Ta₂MnFe (space group P4/mmm) by r2SCAN-L (remark: doubtful: it includes the strain energy of another functional's geometry) => ΔH_f -0.22 eV atom⁻¹
La6GeP2Te3 (space group P-1), neutral Te-on-P antisite, 36-atom cell by PBEsol (remark: doubtful: the average over energy may be far from the value at the Fermi level itself, and can even change the other way) => DOS within ~0.4 eV of E_F 0.397 states/eV per atom
SrSnTeO₆ (space group P312), niobium substituting for tin, substitution level 1/6 by r2SCAN => substitution energy -2.59 eV
Ta₃NbTi₂C₆ (space group P3m1), neutral carbon vacancy (site 2 of 6), vs. pure elements, 48 atoms/cell by PET-OMAD-S (machine-learned potential) => E_f 0.55 eV
FeRuP₂ (space group C2) by r2SCAN => DOS within ~0.4 eV of E_F 0.518 states/eV per atom, shear modulus (VRH average) 64.85 GPa, isotropic Young's modulus in the Voigt–Reuss–Hill (VRH) scheme 176.5 GPa, enthalpy of mixing ΔH_mix from the Immm end members RuP and FeP 47.73 meV atom⁻¹, isotropic Poisson ratio (VRH) 0.361, longitudinal sound velocity v_l (polycrystalline) 6.434 km/s
SrPdF₅ (space group C2/c), iridium substituting for palladium, substitution level 1/4 by r2SCAN+D3(BJ)-ATM => net magnetic moment of the simulation cell (spin only) 1 μB, largest local spin magnetic moment μ_spin 0.383 μB
Sc3Ir2Ni (space group P-3m1), Pd substituting for Ir (site 2 of 3), 1 in 12 by HSE06 => substitution energy 0.28 eV
Pt₃Ni (space group I4/mmm), (100) surface plane, 3.8 Å thick layer by PET-OMat-S (machine-learned potential) => γ_surf 1.93 J m⁻²
Sc₃SiC (space group Pm3̄m), neutral oxygen in an interstitial position, vs. pure elements, 40 atoms/cell by r2SCAN => E_f -4.41 eV
Cu₃AsS₄ (space group P4̄3m), tin substituting for arsenic, substitution level 1/4 by LDA => DOS within ~0.4 eV of E_F 0.421 states/eV per atom
AuAg₄ (space group I4/m), (110) surface plane, 4.5 Å thick layer by PBEsol => computed band gap 0.00 eV
BaPdNiGa (space group R3m), (11-20) surface, 4.3 Å film by MGGAC (remark: doubtful) => DOS within ~0.2 eV of E_F 0.694 states/eV per atom
Ti₅In₁₁ (space group P4mm), zinc substituting for indium (site 6 of 7), substitution level 1/22 by PET-OMat-S (machine-learned potential) => substitution energy -0.07 eV
CsMoO₃ (space group P2₁/m), (110) surface plane, 8.0 Å thick layer by PET-OMat-S (machine-learned potential) => γ_surf 0.27 J m⁻²
TaWMo₂ (space group Imm2), (010) surface plane, 9.0 Å thick layer by r2SCAN => computed band gap 0.00 eV
Zr₂TiSn (space group P4/mmm), neutral titanium vacancy, 32 atoms/cell by r2SCAN => mean outward relaxation of the nearest neighbours around the defect -0.006 Å, largest atomic shift in the host crystal 0.047 Å
WSSe (space group Pm), nanosheet, layer count 1 by HSE06+D3(BJ) => computed minimum direct band gap 2.132 eV, hole conductivity effective mass (directional harmonic mean) 0.379 m_e [measured: WSSe (alloy, P63/mmc): optical gap = 1.77 eV (1 layer, micro-photoluminescence peak)]
MgHgZn₂S₄ (space group I4̄2m), phosphorus substituting for sulfur, substitution level 1/16 by r2SCAN => substitution energy 2.51 eV
WMoS₂Se₂ (space group Pmm2), iodine substituting for sulfur (next to 1 Mo and 2 W), substitution level 1/8 by r2SCAN+rVV10 => substitution energy 2.25 eV
MgRh₄Zn₂In (space group P4/mmm), neutral indium-on-zinc antisite defect (site 2 of 2), 32 atoms/cell by rev-vdW-DF2 => DOS within ~0.4 eV of E_F 0.520 states/eV per atom
Ti4Al3 (space group P63/m) by PET-MAD-S 1.6 (machine-learned potential) (remark: without LO-TO splitting) => highest Γ-point phonon frequency 342 cm-1
Ni₂ZnAl₂ (space group P4/mbm), neutral nickel-on-zinc antisite defect, 30 atoms/cell by PBEsol => DOS within ~0.4 eV of E_F 0.327 states/eV per atom
1T-SiTe2 (space group P-3m1) by rSCAN => DOS within ~0.4 eV of E_F 0.389 states/eV per atom
CaYRhGa (space group Amm2), (010) surface plane, 4.0 Å thick layer by HSE06 => computed band gap 0.00 eV
MoPd₅ (space group Cmmm), neutral palladium-on-molybdenum antisite defect, 36-atom supercell, Mo-rich conditions by PBEsol => E_f 0.04 eV
YCu4Zn2 (space group I4/mmm) by r2SCAN => a-axis lattice constant 6.394 Å, c lattice constant 4.943 Å
CaYAgS₃ (space group P2₁/m) by PBEsol => atomic volume 21.4 Å³ per atom
Yb₃AgHg₂Ge₃ (space group Amm2) by r2SCAN => bulk modulus B 70 GPa
PtSi₃P₂ (space group P1), gallium substituting for silicon (site 3 of 6), substitution level 1/24 by r2SCAN => substitution energy 0.57 eV
NaLiBe2P2 (space group P-3m1), (11-20) surface, 5.5 Å film by MS1 => CBM depth below vacuum 2.99 eV
CoPd₃ (space group C2/m) by PBEsol => computed band gap 0.00 eV
CoPtGe4 (space group R-3m), Ni substituting for Pt, 1 in 4 by r2SCAN => a-axis lattice constant 4.051 Å, c lattice constant 20.24 Å, average of the 8 shortest interatomic distances from the doping site 2.481 Å, relative change in mean atomic volume -2.159 %